DFT results

Sr₄As₂HBr in R3̄m, #166
functional: r2SCAN
electron band mass: 0.70 mₑ

CaGeIn4S8 in R3m
functional: r2SCAN+D3(BJ)
electronic DOS in a window of about ±0.4 eV centered on the Fermi energy: 0.118 states/eV per atom

In₄Sb₃Bi in P4̄3m, #215
functional: r2SCAN
density: 5.949 g/cm3
mean nearest-neighbour (NN) spacing: 2.855 angstrom
unit-cell parameter a: 6.608 angstrom
mean Sb-site bond distance (CN = 4): 2.849 angstrom

Hg₄ZnSSe₄ in R3m, #160
functional: r2SCAN
formation energy: -0.35 eV atom⁻¹

Ti₂Se₃ in R3̄c, #167, under biaxial strain of +1% in the (0001) plane
functional: GFN1-xTB (tight binding)
remark: without LO-TO splitting
highest Γ-point phonon frequency: 258 cm^-1

Cs₃SO₄F in P4̄3m, #215
functional: PBEsol
mean atomic volume: 22.7 Å^3/atom

Ga₃P₂As in P3m1, #156
functional: QSGW
calculated E_g (direct): 2.575 eV

Sr₃CaSe₈ in P2, #3, [001] axis strained uniaxially by +1.6%
functional: r2SCAN
mean atomic volume: 28.6 Å^3/atom

Sr₂LuAsO₆ in Fm3̄m, #225
functional: mBEEF
harmonic average of the effective mass of holes over crystal directions: 1.505 mₑ

Mo5CuAl2 in P-4m2
functional: SevenNet-0 (machine-learned potential)
K_0: 200 GPa

Rb₃Ag₂AuCl₆ in C2/m, #12
functional: PBEsol
Hill shear modulus: 1.12 GPa
polycrystalline Young's modulus (Hill): 3.25 GPa
Poisson's ratio ν_H in the Hill approximation: 0.443
longitudinal sound velocity v_l (polycrystalline): 1.940 km/s
transverse acoustic velocity v_T in polycrystalline form: 0.620 km/s

CdZn₄STe₄ in I4̄, #82
functional: LDA+U
calculated E_g (direct): 1.402 eV

MgZn₃Se₂Te₂ in P3m1, #156, under biaxial strain of -2.4% in the (0001) plane
functional: vdW-DF2
mean atomic volume: 28.8 Å^3/atom

MgAlGaSnAs₄ in I4̄, #82, at 4 gigapascals
functional: N12
lowest zone-center optical phonon frequency (negative if imaginary): 59.25 cm^-1

hexagonal HfB₂, [11̄00] axis strained uniaxially by -1%
functional: PET-OMAD-S (machine-learned potential)
mean atomic volume: 9.7 Å^3/atom
experiment: unstrained HfB2 (P6/mmm): volume = 9.90 Å³/atom (diffraction)

Cd₂Pb₂SeS₃ in C2, #5
functional: GLLB-SC
harmonic average of the effective mass of holes over crystal directions: 0.415 mₑ

Ir₂Rh in Immm, #71
functional: PET-OMAD-S (machine-learned potential)
K_0: 356 GPa

Ta₂Ti₂GeSi in P4mm, #99
functional: r2SCAN
mean atomic volume: 15.8 Å^3/atom

TiSiC2 in P3m1
functional: N12
mean atomic volume: 11.2 Å^3/atom

Ba₂NiTeO₆ in Fm3̄m, #225
functional: SevenNet-l3i5 (machine-learned potential)
remark: not the ground state
mean atomic volume: 14.0 Å^3/atom
experiment: Ba2NiTeO6 (R-3m): volume = 13.87 Å³/atom (diffraction)

Zr₂VMn in R3̄m, #166
functional: HSEsol
calculated bandgap energy: 0.00 eV

BaSr3Au4Sn2 in C2
functional: rev-vdW-DF2
remark: doubtful: it includes the strain energy of another functional's geometry
ΔH_mix relative to Ba₂Au₂Sn (Immm) and Sr₂Au₂Sn (Immm): 6.835 meV atom⁻¹

Tl₄BiSb₃ in I4/mmm, #139
functional: HSE06+D3(BJ)
remark: without LO-TO splitting
highest Γ-point phonon frequency: 100 cm^-1

Ag₂ZnGeS₂Se₂ in Fmm2, #42
functional: HSE06
remark: doubtful
harmonic average of the effective mass of holes over crystal directions: 0.361 mₑ

Na2InBi in Cmcm
functional: SevenNet-0 (machine-learned potential)
remark: without LO-TO splitting
highest Γ-point phonon frequency: 125 cm^-1

cubic Laves phase MgZn₂
functional: r2SCAN
mean atomic volume: 16.0 Å^3/atom
experiment: MgZn2 (P63/mmc): volume = 16.23 Å³/atom (diffraction)

Zr₂S₂SeTe in P3m1, #156
functional: optB88-vdW
electronic DOS in a window of about ±0.2 eV centered on the Fermi energy: 0.267 states/eV per atom

HfW₂N₃ in R32, #155
functional: HSE06
remark: doubtful: it includes the strain energy of another functional's geometry
formation energy: -0.67 eV atom⁻¹

Ti₂SiC MAX phase
functional: HSE06
mean atomic volume: 12.7 Å^3/atom

HfFe₅ in F4̄3m, #216, at 5 gigapascals
functional: r2SCAN+SOC
electronic DOS in a window of about ±0.2 eV centered on the Fermi energy: 0.376 states/eV per atom
largest local spin magnetic moment μ_spin: 3.031 Bohr magnetons
largest magnitude of the atomic orbital moment μ_L: 0.044 Bohr magnetons

CuAu₂AsSe₄ in I4̄2m, #121
functional: TM
electronic DOS in a window of about ±0.2 eV centered on the Fermi energy: 0.451 states/eV per atom

Li2O in P42/mnm, +2% biaxial strain in the (001) plane
functional: HSEsol
calculated E_g (direct): 4.766 eV